Task: estimate the r²SCAN result for Heusler Au₂HfIn.
Answer: unscreened Drude plasma energy 5.73 eV, lowest plasmon energy 12.74 eV, plasmonic figure of merit −ε′/ε″ at 633 nm 0.36, solar-weighted absorptance of an optically thick sample 39 %, VLT (10 nm film) 22 % and mean ε2 over 800–2500 nm (interband only, no Drude term) 20

Task: estimate the r²SCAN result for Sc₃Cu₂Zn₉ in Immm.
Answer: mean Sc Bader volume 11.8 Å3, mean Cu Bader volume 14.9 Å3 and mean Zn Bader volume 17.0 Å3

Task: estimate the r²SCAN result for CsHgF2 in P21/c.
Answer: average Bader charge of Cs 0.90 e, average Bader charge of Hg 0.66 e and average Bader charge of F -0.78 e

Q: What does r²SCAN give for Ni15PtGe4 in P4/mmm?
A: The computed VBM–CBM gap is 0.00 eV.

Q: What does HSE give for CaCoGe2O6 in C2/c?
A: The max. abs. magnetic moment per Co atom (within atomic spheres) is 2.63 μ_B.
In experiments on CaCoGe2O6 (C2/c), the ordered moment is 3.28 μB (for Co, 1.4 K, neutron powder diffraction).

Q: What does r²SCAN give for Mg₂MnSc₃S₈ in C2/m?
A: The C46 is 10.6 GPa.

Q: What does r²SCAN give for Sc₃Zr₃RuBi₂ in P6̄2m?
A: The intraband plasma frequency is 2.43 eV, the root mean square (RMS) electron velocity on the Fermi surface is 2.18 ×10⁵ m/s, the ρλ is 20.2 ×10⁻¹⁶ Ω m², the lowest Drude plasma frequency is 1.79 eV, the highest plasma frequency ω_p in any direction is 3.37 eV and the ρ_0λ along the best axis is 11.6 ×10⁻¹⁶ Ω m².

Q: What does r2SCAN+rVV10 give for CsPbPSe₄ in Pnma?
A: The distance between the nearest phosphorus and selenium atoms is 2.20 angstrom, the distance between the nearest lead and selenium atoms is 3.01 angstrom and the distance between the nearest cesium and selenium atoms is 3.53 angstrom.

Task: estimate the r²SCAN result for RbPdAlF₆ in Pnma.
Answer: electric field gradient V_zz at Rb -1.42 ×10²¹ V/m², rubidium electric field gradient (EFG) asymmetry parameter 0.08, unsigned quadrupole coupling constant (QCC) of Rb 4.57 MHz, highest-frequency Rb NQR line 2.29 MHz, electric field gradient V_zz at Al 1.16 ×10²¹ V/m² and aluminum electric field gradient (EFG) asymmetry parameter 0.18

Task: estimate the r²SCAN result for FePd4 in I4/m.
Answer: iron 3d density of states at the Fermi energy per eV per iron atom 1.34 and palladium 4d density of states at the Fermi energy per eV per palladium atom 0.54

Task: estimate the r²SCAN result for NaYTe₄O₁₀ in P4₂/nbc.
Answer: ΔE(VB1–VB2) 0.00 eV

Task: estimate the r²SCAN result for Cu7Zn4Ge in P-1.
Answer: average Bader charge of Cu -0.08 e, average Bader charge of Zn 0.18 e and average Bader charge of Ge -0.13 e